Formula, Symmetry, System, Method, Remark, Result, measured
Pt5Cu4, "I4/mmm, No. 139", -, HSE06, -, electronic DOS in a window of about ±0.2 eV centered on the Fermi energy 0.468 states/eV per atom, -
Rh4Cu, I4/m, "(110) surface, 4.2 Å film", r2SCAN+SOC, -, workfunction 4.67 eV, -
(001)-oriented La3RhSe2 surface, "I4/mmm, No. 139", thickness t = 8.9 Å, HSE06, doubtful: it includes the strain energy of another functional's geometry, surface energy per unit area 0.35 J m⁻², -
BaZn2AlSn, "I4mm, No. 107", -, r²SCAN, -, enthalpy of formation -0.37 eV atom⁻¹, -
orthorhombic perovskite SrZrO3, "Pnma, No. 62", "substitutional Mo impurity at the Zr site (MoZr), x_Mo = 25%", AM05, "doubtful: the moment doesn't fit the electron count, so bands are partly filled on this k-mesh", net μ_spin per cell 1.833 μB; highest spin magnetic moment among all atomic sites 1.263 μB, -
YFeC, "P4_2/mmc, No. 131", "substitutional Sr impurity at the Y site (SrY), 1 in every 8 substituted", BLYP, doubtful: it includes the strain energy of another functional's geometry, energy of substitution 1.99 eV, -
Au2Sn2Sb, "Cmc2_1, No. 36", "substitutional Si impurity at the Sn site (SiSn) (next to 3 Au and 1 Sb), 1 in every 12 substituted", r2SCAN+rVV10, -, electronic DOS in a window of about ±0.4 eV centered on the Fermi energy 0.376 states/eV per atom, -
ZrTaAg, "P4/nmm, No. 129", -, r2SCAN-L, doubtful: it includes the strain energy of another functional's geometry, enthalpy of formation -0.03 eV atom⁻¹, -
zircon-type HoCrO4, -, -, MACE-MPA-0 (machine-learned potential), -, average volume per atom 13.5 Å^3/atom, volume 13.21 Å³/atom (diffraction)
wurtzite InAs, -, "substitutional Cr impurity at the In site (CrIn), 1 in every 18 substituted", r²SCAN, -, lattice constant a 4.301 Å; c-axis length 7.040 Å; mean dopant–neighbour distance over the 4 closest atoms 2.483 Å; relative change in volume per atom -1.000 %, -
Ga6N5Sb, Pm, "neutral N-on-Ga antisite (site 1 of 6), 24-atom cell", r²SCAN, -, max. displacement of host atoms 0.453 Å, -
Co8Fe4Si3Ge, "Pm-3m, No. 221", -, OFR2, -, electronic DOS in a window of about ±0.4 eV centered on the Fermi energy 0.871 states/eV per atom; spin polarization near the Fermi level -59.11 %; highest spin magnetic moment among all atomic sites 2.899 μB, -
Mo4Cr5, I4/mmm, "(110) surface, 6.3 Å film", HSE06, -, electronic DOS in a window of about ±0.2 eV centered on the Fermi energy 0.780 states/eV per atom, -
MgCd3Te4, I-42m, "Ga substituting for Cd (site 1 of 2), 1 in 12", PBE0, doubtful, calculated widest DOS gap near the Fermi level E_F 1.015 eV; net μ_spin per cell 1 μB, -
(100)-oriented Hf2PdCu2 surface, "P4/mbm, No. 127", thickness t = 3.4 Å, PBEsol, doubtful, electronic DOS in a window of about ±0.2 eV centered on the Fermi energy 0.989 states/eV per atom, -
Cu2RhSe4, P2/m, -, PBEsol, -, K_0 99 GPa, -
(100)-oriented Pb4SnSe5 surface, "C2/m, No. 12", thickness t = 12.4 Å, r²SCAN, -, surface energy per unit area 0.36 J m⁻², -
In3P2Sb, "Pmm2, No. 25", -, r²SCAN, -, average volume per atom 28.6 Å^3/atom, -
H6NC2OCl, P21/m, "As substituting for C (next to 3 H), 1 in 8", r2SCAN+rVV10, -, calculated widest DOS gap near the Fermi level E_F 3.342 eV; calculated HOMO-LUMO energy gap ΔE_HL 1.074 eV, -
Ba2ZnO3, "C2/c, No. 15", "substitutional Co impurity at the Zn site (CoZn), 1 in every 4 substituted", r²SCAN, -, net μ_spin per cell 3 μB; highest spin magnetic moment among all atomic sites 2.418 μB, -
MgAg8In2, "C2/m, No. 12", -, PET-OMat-S (machine-learned potential), -, K_0 73 GPa, -
FeGaGe, Fddd, -, PBEsol, -, electronic DOS in a window of about ±0.4 eV centered on the Fermi energy 0.507 states/eV per atom; spin polarization near the Fermi level -22.50 %; highest spin magnetic moment among all atomic sites 1.142 μB, -
Cs2Rb2OAt2, "I4/mmm, No. 139", -, PBEsol, -, Hill shear modulus 4.04 GPa; E_VRH 10.79 GPa; elastic constant C11 23.28 GPa; elastic constant C12 7.24 GPa; elastic constant C13 4.46 GPa, -
Ta3CuAu2Zn6, Cmmm, -, HSE06, -, enthalpy of formation -0.11 eV atom⁻¹, -